Computed values

With PET-MAD-S 1.6+D3(BJ) (machine-learned potential), we obtain for AsGaInN in P3m1 ((0001) biaxial strain, ε = -1%) a volume per atom of 18.4 Å^3/atom.
With PET-OMat-S (machine-learned potential), we obtain for W3Cu in Cmmm (at 4.5 GPa) a volume per atom of 15.0 Å^3/atom.
Calculations on B2Fe5P in I4/mcm ((001) biaxial strain, ε = +3%) with PET-OMat-S (machine-learned potential) yield a volume per atom of 9.8 Å^3/atom. Experimentally, unstrained B2Fe5P (I4/mcm) has a volume of 9.70 Å³/atom (diffraction).
Calculations on cadmium indium selenide in P-42m ((001) biaxial strain, ε = +1%) with DFT (r2SCAN) yield a volume per atom of 29.6 Å^3/atom.
Calculations on SSe7W4 in Cm with PBE+D3(BJ) yield a volume per atom of 19.6 Å^3/atom.
With PET-OMat-S (machine-learned potential), we obtain for Co5CuSn6 intermetallic in P-3m1 a volume per atom of 17.6 Å^3/atom.
With MEAM (force field), we obtain for MnFe2Co in P2/m (-1% biaxial strain in the (001) plane) a volume per atom of 11.5 Å^3/atom.
Calculations on Al2S3 in R-3c (-1.5% biaxial strain in the (0001) plane) with DFT (PBE) yield a volume per atom of 17.1 Å^3/atom.
With DFT (PBE), we obtain for the tin silicide Sn3Si in P3m1 ((0001) biaxial strain, ε = -1%) a volume per atom of 31.6 Å^3/atom.
Calculations on Ge9Si in R3m ((10-10) biaxial strain, ε = +1.5%) with DFT (PBE) yield a volume per atom of 24.0 Å^3/atom.
Calculations on the tin germanide SnGe7 in P-43m with DFT (r2SCAN) yield a volume per atom of 24.3 Å^3/atom.
With DFT (LDA), we obtain for NaAlTe2 in Amm2 a volume per atom of 27.1 Å^3/atom.
Calculations on the indium gallium arsenide InGa5As6 in P3m1 with GFN1-xTB (tight binding) yield a volume per atom of 24.2 Å^3/atom.
Calculations on AlAsInP in R3m with SevenNet-l3i5 (machine-learned potential) yield a volume per atom of 24.7 Å^3/atom.
Calculations on r-boron nitride in R3m with DFT (LDA) yield a volume per atom of 8.6 Å^3/atom. As measured, BN (F-43m) has a volume of 5.91 Å³/atom (diffraction).
With SevenNet-l3i5 (machine-learned potential), we obtain for HgMn2SeTe2 in P3m1 (remark: not the ground state) a volume per atom of 31.1 Å^3/atom.
With WC, we obtain for lanthanum niobate in P2/c a volume per atom of 13.6 Å^3/atom. In experiments on LaNbO4 (C2/c), the volume is 13.85 Å³/atom (diffraction).
With DFT (PBE), we obtain for the tantalum cobalt carbide TaCoC in Pmma a volume per atom of 11.0 Å^3/atom.
With DFT (PBE), we obtain for the sodium titanium chloride Na2Ti3Cl8 in R-3m a volume per atom of 23.8 Å^3/atom. In experiments on it, the volume is 24.20 Å³/atom (diffraction).
With DFT (PBEsol), we obtain for the barium strontium hafnium oxide Ba2SrHf3O9 in P-3m1 a volume per atom of 14.1 Å^3/atom.
With DFT (r2SCAN), we obtain for Al3AsIn3P3Sb2 in P1 a volume per atom of 26.0 Å^3/atom.
Calculations on AgBiF4 in Cmmm with SevenNet-l3i5 (machine-learned potential) yield a volume per atom of 19.3 Å^3/atom.
Calculations on Li4CoZnIn2 intermetallic in R3m with CHGNet 0.3.0 (machine-learned potential) yield a volume per atom of 15.7 Å^3/atom.
Calculations on half-Heusler BiCoZr (-0.75% axial strain in the [110] direction) with PET-OMAD-S (machine-learned potential) yield a volume per atom of 19.2 Å^3/atom.
With PBE+D3(BJ), we obtain for AuBiSeTe in R3m a volume per atom of 32.1 Å^3/atom.
Calculations on ZnZr2NiIn intermetallic in Cmmm (under 10 GPa) with DFT (PBE) yield a volume per atom of 17.1 Å^3/atom.
Calculations on KBiTi2O6 in Amm2 with SevenNet-0 (machine-learned potential) yield a volume per atom of 12.8 Å^3/atom.
With GFN1-xTB (tight binding), we obtain for the tin germanide SnGe in P2 a volume per atom of 20.1 Å^3/atom.
With DFT (PBE), we obtain for Zr2Ga3Al3 intermetallic in P-4m2 a volume per atom of 17.4 Å^3/atom.
Calculations on the strontium niobium tin oxide Sr2NbSnO6 in P4/mmm (under 4 GPa) with DFT (LDA) yield a volume per atom of 12.7 Å^3/atom.
With DFT (PBEsol), we obtain for the cesium gold fluoride Cs2AuF4 in I4/mmm a volume per atom of 21.6 Å^3/atom.
With EAM (force field), we obtain for CuCo2Ni intermetallic in Pmm2 a volume per atom of 11.3 Å^3/atom.